Simulation summary

crystal & symmetry & method & result & observed \\
\hline
CoMoO(PO4) & Pnnm & r2SCAN+U & density ρ 4.30 g cm⁻³; formation energy with respect to competing phases 35 meV atom⁻¹ & - \\
NaPbTiOsO$_6$ & F-43m & r2SCAN+rVV10 & magnetization M 0.00 μB per atom & - \\
LuIr$_2$Be$_3$ & P6/mmm & r²SCAN & shear modulus G 60 GPa; tensile modulus 161 GPa & - \\
Ag2HgS2 & P21/c & HSE06 & calculated direct gap E$_g$^dir 1.59 eV & - \\
Cs3MoO3 & P-1 & r²SCAN & calculated band-gap energy 0.29 eV & - \\
Li$_3$ScIrO$_6$ & C2 & r²SCAN & maximum local moment m$_{max}$ 1.14 Bohr magnetons; magnetization 0.00 T; energetic preference for ferromagnetism over the lowest-lying alternative ordering -29 meV per magnetic atom & - \\
LuAgSn & P6$_3$mc & PBE & density ρ 9.56 g cm⁻³; formation energy with respect to competing phases -83 meV atom⁻¹; crystal binding energy relative to isolated atoms 3.79 eV/atom; DOS at the Fermi level 0.16 per eV per atom & - \\
KTh$_2$SbTe$_3$ & Cc & r2SCAN+rVV10 & volume per atom 31.7 Å^3/atom & - \\
BaAuTeF & P4$_2$/ncm & r2SCAN+rVV10 & volume per atom 25.9 Å^3/atom & - \\
tetragonal molybdenum monoboride & - & r²SCAN & formation energy per atom -0.52 eV/atom & formation enthalpy = -103.9 kJ/mol (powder, 298 K) \\
PtGeI4Br2 & P1 & HSE06 & calculated band-gap energy 1.20 eV & - \\
Sr2FeCrO6 & Fm-3m & r²SCAN & magnetization M 0.34 μB per atom & - \\
PbTeO3 & P41 & r²SCAN & density ρ 7.36 g cm⁻³; formation energy with respect to competing phases -10 meV atom⁻¹; crystal binding energy relative to isolated atoms 3.94 eV/atom & PbTeO3 (tetragonal): density = 7.59 g/cm³ (calculated from X-ray cell) \\
Y$_2$CoCrO$_6$ & P2$_1$/c & r²SCAN & magnetization M 0.30 μB per atom & - \\
Tl$_2$TiCl$_6$ & Fm-3m & r²SCAN & calculated direct gap E$_g$^dir 2.38 eV & - \\
Cr$_3$MnB$_4$ & Pmm2 & PBE & maximum local moment m$_{max}$ 1.56 Bohr magnetons; magnetization 0.00 T; unsigned degree of spin polarisation at E$_F$ 0.0 %; energetic preference for ferromagnetism over the lowest-lying alternative ordering -4 meV per magnetic atom & - \\